Computed values

[r²SCAN] SrCu4P2 (space group No. 166), fixed BaCu4P2 cell: average nearest-neighbor distance = 2.486 Å, average distance from the Sr site to its 14 nearest neighbors = 3.348 Å
[N12] Zr3PdAu5Al3 (space group No. 44): N(E) within ~0.4 eV of EF = 0.330 states/eV per atom
[SCAN+rVV10] VWS2Se2 (space group No. 8), fixed MoWS2Se2 cell: N(E) within ~0.2 eV of EF = 0.463 states/eV per atom
[HSE06+D3] beta-indium monoselenide, +1% uniaxial strain parallel to [1-100]: mean transverse strain ε_trans = -0.321 %
[rVV10] niobium dioxide (space group No. 194): V/N = 12.6 Å³ per atom; vs lab value: NbO2 (I41/a): volume 11.72 Å³/atom (diffraction)
[PET-OMAD-S (machine-learned potential)] Mg3Ge2CN6 (space group No. 12): V/N = 12.1 Å³ per atom
[r²SCAN+D3(BJ)-ATM] NaB2NbO6 (space group No. 148) (remark: doubtful): directional harmonic mean hole mass ⟨1/mh*⟩⁻¹ = 1.903 m₀
[LDA] HfCl2I2 (space group No. 13): highest zone-center phonon frequency of the computed cell = 313.1 cm⁻¹